First-principles data

At the LDA level, tetragonal MnS (manganese sulfide) [I4/mmm] shows a density of states N(E) averaged over approximately EF ± 0.4 eV of 0.758 states/eV per atom, a spin polarization around the Fermi energy of -26.93 % and a maximum local spin moment of 3.609 μ_B. As measured, MnS (Fm-3m) has an ordered moment of 4.54 μB (powder, for Mn, 4.2 K, neutron diffraction).
According to vdW-DF2, tetragonal Zr2CO [P4/mmm] has a density of states N(E) averaged over approximately EF ± 0.4 eV of 0.377 states/eV per atom.
According to revPBE, neutral antisite La on the Al sublattice in cubic AlAuLaMg [F-43m] (32-atom host supercell) has a density of states N(E) averaged over approximately EF ± 0.4 eV of 0.508 states/eV per atom.
At the GGA-PBEsol level, a neutral Ta vacancy (site 1 of 2) in orthorhombic ordered TaW0.5Mo0.5P2 [Amm2] (24-atom host supercell) shows a density of states N(E) averaged over approximately EF ± 0.4 eV of 0.355 states/eV per atom.
According to r²SCAN, orthorhombic Ni2Hf3Si3 [Cmcm] has a density of states N(E) averaged over approximately EF ± 0.4 eV of 0.458 states/eV per atom.
According to LAK, a neutral Ta interstitial in monoclinic Ti4TaHf3Si8 [Pm] (32-atom host supercell) has a density of states N(E) averaged over approximately EF ± 0.4 eV of 0.378 states/eV per atom.
At the GGA-PBE level, a sheet of WNbS2Se2 (remark: doubtful) shows a density of states N(E) averaged over approximately EF ± 0.4 eV of 0.471 states/eV per atom.
According to GGA-PBEsol, a neutral Fe vacancy in tetragonal FeCo [P4/mmm] (32-atom supercell at -3.6% (001) epitaxial strain) has a density of states N(E) averaged over approximately EF ± 0.4 eV of 0.762 states/eV per atom, a spin polarization around the Fermi energy of -46.57 %, a total spin magnetic moment of the cell of 66.68 μ_B and a maximum local spin moment of 2.684 μ_B.